Computed values

h-BN (P63/mmc), +1% biaxial strain in the (0001) plane by rev-vdW-DF2 (remark: doubtful) → harmonic average of the effective mass of holes over crystal directions 1.181 m_e
Cd3HgS4 (P3m1), +2% uniaxial strain along [11-20] by DFT (PBE) → computed smallest direct gap 0.521 eV
Al4P2AsSb (Pmm2) by PET-OMat-S (machine-learned potential) → E_f -0.43 eV per atom
rock-salt InN (Fm-3m), +0.75% shear strain between [110] and [001] by WC → computed bandgap 0.00 eV; vs lab value: unstrained InN (wurtzite, P63mc): band gap 0.7 eV (298 K, approximate)
CaZnO2 (C2/m) by HSE06@PBE → computed smallest direct gap 4.638 eV
ZrCd2 (Fd-3m) by DFT (PBEsol) → Poisson's ratio (Voigt–Reuss–Hill average) 0.295, longitudinal acoustic velocity (polycrystalline average) 4.361 km/s, transverse sound velocity v_t of the polycrystalline aggregate 2.351 km/s, Debye temperature from elastic wave velocities 283.6 K
B2 RuZr by RPBE → N(E) within ~0.2 eV of E_F 0.322 states/eV per atom, average electron speed at the Fermi level 6.390 10⁵ m/s
layered LiCoO2 (R-3m) by MACE-MPA-0+D3(BJ) (machine-learned potential) → G_Hill 70.76 GPa, Young's modulus (Voigt–Reuss–Hill average) 187.0 GPa, C11 332.4 GPa, C12 139.3 GPa, C13 94.55 GPa, C33 267.3 GPa; vs lab value: shear modulus 80 GPa (pulse-echo ultrasound), Young's modulus 198 GPa (pulse-echo ultrasound)